Calculated properties

[revTPSS] Mg3Al2N4 (space group #15), uniaxially strained by +1.2% along [100] (remark: doubtful): hole mass (harmonic mean over directions) = 0.747 m_e
[BLYP] PbSrSn2O6 (space group P-6m2) (remark: doubtful: it includes the strain energy of another functional's geometry): energy of formation = -1.5 eV/atom
[PBEsol] TiVO4 (space group I-4m2), started as F222: net moment = 0.2 μB/atom
[PBE] Ag2CuSn (space group #25), uniaxially strained by -1% along [010]: density of states within about 0.2 eV of the Fermi level = 0.277 states/eV per atom, energy relative to the unstrained cell = 0.164 meV/atom, uniaxial stress, positive in tension = -0.568 GPa
[PBEsol] RbYTiO4 (space group I4mm) (remark: without LO-TO splitting): top optical phonon = 871 cm-1
[r2SCAN] Cd2SeTe (space group #160): lowest optical phonon at the zone centre (negative if imaginary) = 30.92 cm⁻¹
[PW91] BaSrZrSnO6 (space group #216), uniaxially strained by +3% along [001]: volume = 15 Å³/atom
[AM05] Nb2W3 (space group #69), biaxially strained by -1.5% in the (001) plane: volume = 16 Å³/atom
[PBEsol] CrTaNbC3 (space group #38), AFM, alternating (100) planes: net moment = 0.0 μB/atom
[AM05] ScSbSe3, sheet (remark: doubtful: it includes the strain energy of another functional's geometry): energy of formation = -1.0 eV/atom
[SCAN] rock-salt SrTe (space group #225), biaxially strained by +3% in the (001) plane: volume = 40 Å³/atom
[LDA] In6Te2Se3S (space group #8) (remark: doubtful: the gap is so narrow that the bands may be inverted): mean electron mass = 0.07 m_e
[rSCAN] RuNiGe2 (space group #11), biaxially strained by -2.4% in the (001) plane: volume = 14 Å³/atom
[GFN1-xTB (tight binding)] Nb2Mo2S3Se5 (space group #156): density of states within about 0.4 eV of the Fermi level = 0.521 states/eV per atom
[PBE] AgCuGa2Se4 (space group #82), biaxially strained by -2% in the (001) plane: lattice constant a = 5.725 Å, lattice constant c = 11.63 Å, density = 5.462 g/cm³, mean distance to the nearest neighbour = 2.464 Å, shortest distance from Se to its first shell of neighbours = 2.433 Å, longest distance from Se to its first shell of neighbours = 2.614 Å
[PBE] Cd3PbS3Se (space group #156), using the Cd3HgS3Se cell parameters: hole mass (harmonic mean over directions) = 1.075 m_e
[LDA] Pt3S2Se4 (space group #8) (remark: doubtful: it includes the strain energy of another functional's geometry): energy of formation = -0.4 eV/atom
[PBEsol] LiNbO3-type LiTaO3, biaxially strained by +0.75% in the (0001) plane: lattice constant a = 5.183 Å, lattice constant c = 13.72 Å, density = 7.365 g/cm³, mean distance to the nearest neighbour = 1.952 Å, shortest distance from Ta to its first shell of neighbours = 1.925 Å, longest distance from Ta to its first shell of neighbours = 2.058 Å; vs measured: unstrained LiTaO3 (R3c): density 7.454 g/cm³; unstrained LiTaO3 (rhombohedral R3c): a = 5.154, c = 13.784 Å
[RPBE] hcp Mg (space group #194): volume = 24 Å³/atom; vs measured: volume 23.79 Å³/atom (diffraction)
[PBEsol] GaZnAlO4 (space group #160), using the ScZnAlO4 cell parameters: mean distance to the nearest neighbour = 1.991 Å, mean distance from the Ga site to its 3 nearest neighbours = 1.877 Å
[PBE+D3(BJ)] NbW3S5Se3 (space group Pm): volume = 19 Å³/atom
[PBE+D3(BJ)] HfSe2 (space group #29): shear modulus (Hill average) = 37.53 GPa, Young's modulus (Hill average) = 97.70 GPa, energy relative to the P21/c structure = 38.68 meV/atom
[PBE] Hf2Zr2NbN5 (space group I4/mmm): energy of formation = -1.6 eV/atom
[PBE] cubic CsPbF3 (space group Pm-3m): volume = 24 Å³/atom; vs measured: volume 22.12 Å³/atom (diffraction)